- monoclinic V2ZrO6 (space group Cm): HSE06 hybrid DFT calculated least direct gap 1.97 eV, calculated band gap with spin-orbit coupling 1.95 eV
- triclinic Zr7O11N2 (space group P1): HSE06 hybrid DFT calculated least direct gap 4.59 eV
- tetragonal SnGa4Sb2Te (space group I-4): HSEsol calculated least direct gap 0.71 eV, calculated band gap with spin-orbit coupling 0.42 eV, density 5.59 g/cm³, energy above competing phases 24 meV/atom
- tetragonal SnCdCs2Te4 (space group I-42m): HSE06 hybrid DFT calculated least direct gap 2.10 eV
- monoclinic Sn2Mg2AsP3 (space group C2): HSE06 hybrid DFT calculated least direct gap 1.92 eV
- monoclinic OsRb2O2F4 (space group C2/m): HSE06 hybrid DFT calculated least direct gap 3.15 eV
- monoclinic Ga2SrAs2 (space group P2/m): HSE06 hybrid DFT calculated least direct gap 0.83 eV
- cubic ordered ZnTe0.75S0.25 (space group P-43m): HSE06 hybrid DFT calculated least direct gap 2.06 eV
- rhombohedral sulfur (space group R-3): HSE06 hybrid DFT calculated least direct gap 3.04 eV
- cubic BeCd3Te4 (space group P-43m): HSE06 hybrid DFT calculated least direct gap 2.03 eV
- cubic ordered Cd0.25Zn0.75S (space group P-43m): HSE06 hybrid DFT calculated least direct gap 2.88 eV, calculated band gap with spin-orbit coupling 2.85 eV, density 4.27 g/cm³, energy above competing phases 16 meV/atom; vs lab value: Cd0.25Zn0.75S (alloy, P63mc): band gap 3.2 eV (film, optical absorption)
- Bi2WO6 (space group C2/m): HSE06 hybrid DFT calculated least direct gap 3.50 eV, calculated band gap with spin-orbit coupling 3.05 eV, density 9.32 g/cm³, energy above competing phases 24 meV/atom; vs lab value: Bi2WO6 (Pca21): density 9.5 g/cm³